Computed values

[LDA] GaInO3 (space group R3c): calculated minimum direct band gap = 1.921 eV; vs expt.: GaInO3 (β-Ga2O3 type, C2/m): band gap = 3.3 eV (approximate)
[LAK] Pt4YB (space group P6/mmm): N(E) within ~0.4 eV of EF = 0.332 states/eV per atom
[GGA-PBEsol] ZrSnS4, sheet, +1.5% uniaxial strain in its plane, at right angles to a shortest lattice vector: lattice constant a = 3.621 Å, lattice constant b = 6.473 Å, mean nearest-neighbour (NN) spacing = 2.545 Å, geometric thickness (center to center of the outermost atoms) = 2.908 Å, shortest Zr–neighbor distance in the first coordination shell = 2.543 Å, maximum distance from Zr to its first-shell neighbors = 2.624 Å
[r²SCAN] rock-salt InP: elastic stiffness coefficient c44 = 33.02 GPa
[PBE+D3] ordered Al0.25In0.75P (space group P-43m): calculated minimum direct band gap = 1.244 eV; vs expt.: Al0.25In0.75P (alloy, P63mc): band gap = 2.05 eV (nanostructure, 300 K, cathodoluminescence)
[r²SCAN] PtCu5 (space group P-3m1) (remark: doubtful: it includes the strain energy of another functional's geometry): formation energy = -0.03 eV atom⁻¹
[PBE0] tetragonal TiPbO3 (space group P4mm): calculated band gap = 3.95 eV
[GGA-PBE] GeSe2 (space group Fdd2), +0.75% biaxial strain in the (001) plane: electron effective mass = 0.30 m₀
[MACE-MPA-0 (machine-learned potential)] SnSi5C6 (space group P3m1), -3% [1-100] uniaxial strain: average volume per atom = 11.2 Å³/atom
[r²SCAN] Ga10Pt2ScY (space group Pmmm): N(E) within ~0.4 eV of EF = 0.314 states/eV per atom
[SevenNet-0 (machine-learned potential)] ordered YIn0.5Ga0.5O3 (space group P-6m2): bulk modulus B0 = 150 GPa
[HSE06@PBE] ordered Hf0.5Zr0.5O2 (space group P-4m2): calculated band gap = 6.28 eV